Computed values

Sc3GaO (110) (Cmcm), 9.5 Å thick by r²SCAN+D3(BJ)-ATM -> work function 3.10 eV
ScHfMo4 (F-43m) by r²SCAN-L -> near-Fermi-level density of states (DOS, window half-width ≈ 0.4 eV) 0.838 states/eV per atom
Sc2TaRh9 (P4/mmm) by r²SCAN -> near-Fermi-level density of states (DOS, window half-width ≈ 0.4 eV) 0.831 states/eV per atom
GaAl3N3As (P3m1) by r²SCAN -> lattice parameter a 3.310 Å, unit-cell edge length c 11.09 Å, ρ 4.222 g cm⁻³, mean distance to the closest neighbouring atom 1.973 Å, minimum nearest-neighbour distance 1.891 Å
In2Te (0001) (P-3m1), 11.0 Å thick by PBEsol -> surface energy 0.39 J m-2
GaSnBi (Cm) by HSE06 -> theoretical electronic band gap 0.00 eV
Ru4Pd2Ni2Si5Ge3 (Cm) by PBEsol -> formation energy per atom -0.52 eV per atom
Ba2PtZn3Ga4 (P-4m2), V_Ga^0 defect (site 2 of 3), 30-atom supercell by r²SCAN -> mean outward relaxation of the nearest neighbours around the defect 0.047 Å, max. displacement of host atoms 0.298 Å
KSrBi (P63/mmc) by MACE-MPA-0 (machine-learned potential) -> volume per atom 37.4 Å^3/atom
RuSn3Pb5 (Amm2) by MACE-MPA-0 (machine-learned potential) -> volume per atom 27.9 Å^3/atom
orthorhombic LaGaO3 (Pnma), Sc substituting for La, 1 in 8 by r²SCAN0 -> theoretical largest spacing between adjacent energy levels near the Fermi level 6.797 eV, theoretical HOMO-LUMO gap 6.797 eV [observed: undoped LaGaO3 (Pnma): band gap 4.4 eV]
RbCuO2 (C2/c), K substituting for Rb, 1 in 8 by PBEsol -> energy of substitution -0.02 eV
Ba2Mg17 (R-3m), neutral Mg vacancy (10-fold site), 38-atom cell by vdW-DF-cx -> near-Fermi-level density of states (DOS, window half-width ≈ 0.4 eV) 0.532 states/eV per atom
In3SnBi (C2/m), (110) surface, 8.3 Å film by r²SCAN (remark: doubtful: it includes the strain energy of another functional's geometry) -> surface energy 0.29 J m-2
InGaAsSb (P4mm) by PBEsol -> volume per atom 25.2 Å^3/atom
Tl3AsSeS2 (Cm) by PBEsol -> B0 25 GPa
Cr3Se4 (P-1) by PBEsol -> lattice parameter a 3.480 Å, b lattice parameter 6.258 Å, unit-cell edge length c 6.652 Å
CsMnF4 (P4/n), V_Mn^0 defect, 24-atom supercell by HLE16 (remark: doubtful: the moment doesn't fit the electron count, so bands are partly filled on this k-mesh) -> total spin moment per cell 11.24 Bohr magnetons, largest on-site spin moment 4.063 Bohr magnetons
orthorhombic ZnSiN2 (Pna21), vanadium at the silicon position, 1 out of 8 by HSE06 -> lattice parameter a 5.291 Å, b lattice parameter 6.274 Å, unit-cell edge length c 5.044 Å, average nearest-neighbor distance at the 4-coordinate dopant site 1.860 Å, relative variation of the volume per atom 1.634 %
Ti5Te4 (I4/m), Zr_Ti defect (7-fold site), 1 out of 15 by TPSS (remark: doubtful: it includes the strain energy of another functional's geometry) -> energy of substitution -0.16 eV
TiV2Mn (100) (Immm), 8.8 Å thick by WC -> magnetization M 0.31 μB/atom
Co2Al5 (P63/mmc) by r²SCAN -> lattice parameter a 7.612 Å, unit-cell edge length c 7.521 Å [observed: a = 7.671, c = 7.62 Å (hexagonal)]
Mg2Zn3S4Te (R3m) by PBEsol -> minimum optical phonon frequency ω_min at the Γ point (imaginary modes negative) 23.96 cm⁻¹
Ca3V2O8 (C2/m) by HSE06 -> conduction-band effective mass 1.82 m0